Calculated properties

SrCo₄InO₇ (Cmc2₁) was studied in PBE+U, where its formation enthalpy equals -1.70 eV per atom.

Within AM05, TaNbCo4 (F-43m) (spins ferromagnetic) (remark: doubtful: it includes the strain energy of another functional's geometry) is found to have a formation enthalpy of -0.21 eV per atom.

Within GGA-PBEsol, Ag₂CdSiSe₄ (Ama2) is found to have a formation enthalpy of -0.32 eV per atom.

In₈P₇Sb (Cm) was studied in GGA-PBE, where its formation enthalpy equals -0.20 eV per atom.

Ca₃Mn₂TiO₈ (P1) was studied in PBE+U, where its formation enthalpy equals -2.92 eV per atom.

Within GGA-PBEsol, La2PtAgGe2 (P-6m2) is found to have a formation enthalpy of -0.86 eV per atom.

Within GGA-PBE, TaCo₂Al (P4/mmm) (ferromagnetic) (remark: doubtful: it includes the strain energy of another functional's geometry) is found to have a formation enthalpy of -0.33 eV per atom.

Within GGA-PBE, Cu₂CdHfO₄ (C2/m) is found to have a formation enthalpy of -1.71 eV per atom.

TiNbCo6 (P4/mmm) was studied in SevenNet-0 (machine-learned potential), where its formation enthalpy equals -0.24 eV per atom.

Within PET-MAD-S 1.6 (machine-learned potential), Ta3Zr2C5 (I4/mmm) is found to have a formation enthalpy of -0.86 eV per atom.

PbSnBi₂ (R3m) was studied in GGA-PBE, where its formation enthalpy equals 0.12 eV per atom.

FeCoB₂ (Amm2) was studied in GGA-PBE, where its formation enthalpy equals -0.37 eV per atom.

Ti₄PtPd₃Si₈ (Pm) was studied in GGA-PBE, where its formation enthalpy equals -0.53 eV per atom.

Ir₅Ni₃Ge₄ (Pmm2) was studied in GGA-PBEsol, where its formation enthalpy equals -0.11 eV per atom.

Within PET-OMat-S (machine-learned potential), a 2D form of TaSnS₄ is found to have a formation enthalpy of -0.69 eV per atom.

SrPbTiSnO₆ (Pmm2) was studied in RPBE (remark: doubtful: it includes the strain energy of another functional's geometry), where its formation enthalpy equals -2.02 eV per atom.

Within MACE-MPA-0+D3(BJ) (machine-learned potential), InGa₃TeSe₃ (P3m1) is found to have a formation enthalpy of -0.48 eV per atom.

ScBN₂ (Pmmn) was studied in rev-vdW-DF2, where its formation enthalpy equals -0.99 eV per atom.

Zr₆CN₅ (P3̄m1) was studied in GGA-PBE, where its formation enthalpy equals -1.64 eV per atom.

α-Si3N4 (P31c) was studied in PET-OMAD-S (machine-learned potential), where its formation enthalpy equals -1.26 eV per atom. When it is measured, the formation enthalpy is -850.9 kJ/mol (α).

Ti2ZrNbSi4 (Pm) was studied in GGA-PBEsol (remark: doubtful: it includes the strain energy of another functional's geometry), where its formation enthalpy equals -0.83 eV per atom.

Within AM05, Li₂Ga₅ (P4/mbm) is found to have a formation enthalpy of -0.18 eV per atom.

M'-yttrium tantalate (P2/c) was studied in LDA (remark: doubtful: it includes the strain energy of another functional's geometry), where its formation enthalpy equals -3.65 eV per atom. In the lab, it shows a formation enthalpy of -2067 kJ/mol (M' monoclinic, powder, 298 K, oxide melt solution calorimetry with literature oxide enthalpies).

Within r²SCAN, cubic perovskite cesium magnesium fluoride is found to have a formation enthalpy of -3.48 eV per atom.